LaRu2P2 (I4/mmm): theory against experiment

Superconducting temperature. Calculations give 2.9 K with isotropic Eliashberg theory in PBEsol, 3.9 K with r2SCAN, by Allen and Dynes formula, 4.1 K with anisotropic Eliashberg theory in PBEsol, 3.2 K with r²SCAN and 3.7 K with r2SCAN, by McMillan's formula. Measurements give 4.1 K (by magnetisation measurements, on single crystals) and 4.4 K (single crystal, onset, electrical resistivity).

Bulk modulus. Calculations give 109.6 GPa with PET-OMAD-S (machine-learned potential), 126 GPa with r²SCAN and 124.8 GPa with PBEsol. In the lab it is 105 GPa (ThCr2Si2-type tetragonal (uncollapsed), single crystal, high-pressure single-crystal x-ray diffraction).

Resistivity at 300 K. Calculations give 44 μΩ cm with r²SCAN and 36.29 μΩ cm with PBEsol. Experiment gives 110 μΩ cm (in the basal plane, 300 K, as recorded in the Material Properties Open Database).

Lattice constant a. Calculations give 4.047 Å with PBE, 4.014 Å with PBEsol and 4.025 Å with r²SCAN. Experiment gives 4.025 Å (ThCr2Si2-type tetragonal, powder X-ray diffraction).

Lattice constant c. Calculations give 10.96 Å with r²SCAN, 10.87 Å with PBE and 10.58 Å with PBEsol. Measurements give 10.66 Å (tetragonal ThCr2Si2-type, single crystal, X-ray diffraction) and 10.662 Å (ThCr2Si2-type tetragonal, powder X-ray diffraction).

Band gap. Calculations give 0.00 eV with LDA, 0.00 eV with LAK, 0.00 eV with HISS, 0.00 eV with r²SCAN, 0.00 eV with HSE06, 0.00 eV with PBE, 0.00 eV with optB86b-vdW, 0.00 eV with PW91, 0.00 eV with LDA (VWN), 0.00 eV with WC, 0.00 eV with BLYP, 0.00 eV with PBEsol, 0.00 eV with revTPSS and 0.00 eV with BEEF-vdW. Experiment gives 0 eV (a metal, no gap).